the Au1 Ge1 La1 Sr1 (110) surface (F-43m) (7.9 Å film) was studied in hybrid DFT (HSE06), where its work function equals 3.04 eV.
Within optB86b-vdW, Si_Ge⁰ (site 1 of 7) in Ge7 Si4 Sn1 (Pm) (24-atom cell, from the pure elements) (remark: doubtful: it includes the strain energy of another functional's geometry) is found to have a formation energy of 0.02 eV.
Within MACE-MPA-0 (machine-learned potential), I substituting for Te (site 1 of 3) in TiSn3S4Te4 (Cm) (1 in 8) is found to have a substitution energy of -0.46 eV.
A (001) film of Rh3 Ti2 (about 8 Å thick, with Ni for the outermost Rh) was studied in MS0, where its density of states within about 0.2 eV of the Fermi level equals 1.116 states/eV per atom.
Within DFT (PBEsol), Ag_Sr in As1 Cu1 Sr1 (I4_1md) (1 in 10) is found to have a substitution energy of 3.15 eV.
Within HSE12, Au2Cu2Sn (I4mm) is found to have a density of states within about 0.4 eV of the Fermi level of 0.225 states/eV per atom.
Within PET-OMAD-S (machine-learned potential), a sheet of TaW2S6 (Cm) (1 layer) (remark: doubtful: it includes the strain energy of another functional's geometry) is found to have a formation energy of -0.98 eV per atom.
Within PET-OMat-S (machine-learned potential), Ni4 Rh5 (I4/mmm) is found to have a volume of 12.7 Å³ per atom.
Within PET-OMat-S (machine-learned potential), V_Cd⁰ (next to 1 S and 3 Se) in Cd2 S3 Se2 Zn3 (Cm) (30-atom cell, from the pure elements) is found to have a formation energy of 2.45 eV.
Cu1 Ni2 Ru3 (C2) was studied in rVV10 (remark: doubtful: it includes the strain energy of another functional's geometry), where its formation energy equals 0.20 eV per atom.
Within DFT (PBEsol), AgInSe2 (silver indium diselenide) (C2/m) is found to have a volume of 21.7 Å³ per atom. Experiment gives AgInSe2 (I-42d) a volume of 27.00 Å³/atom (diffraction).
Sn substituting for Pd in Cr3PdN (R-3m) (1 in 7) was studied in DFT (PBEsol) (remark: not the ground state; doubtful), where its density of states within about 0.4 eV of the Fermi level equals 1.165 states/eV per atom.
Ga_P⁰ (site 2 of 5) in As3 Ga8 P5 (R3m) (48-atom cell, from the pure elements) was studied in DFT-LDA (remark: doubtful: it includes the strain energy of another functional's geometry), where its formation energy equals 2.37 eV.
Within DFT (r2SCAN), Rb_Cs in Co3 Cs2 S4 (C2/m) (1 in 8) is found to have a net spin moment of the cell of 35.99 μB and a largest spin moment on one atom of 2.465 μB.
Within hybrid DFT (HSE06), As5 Ga3 In2 (Cm) is found to have a computed widest gap near the Fermi level of 0.759 eV and a computed gap between filled and empty levels of 0.759 eV. Experiment gives Ga0.6In0.4As (alloy, F-43m) a band gap of 0.9 eV (polycrystal, direct, n-type, extrapolated to 0 K, optical absorption).
TaPt (Pmma) was studied in DFT (r2SCAN), where its lattice constant a equals 4.642 Å, its lattice constant b equals 2.787 Å, its lattice constant c equals 5.003 Å, its density equals 19.29 g/cm³, its mean distance to the nearest neighbour equals 2.787 Å and its mean distance from Ta to its 12 nearest neighbours equals 2.843 Å.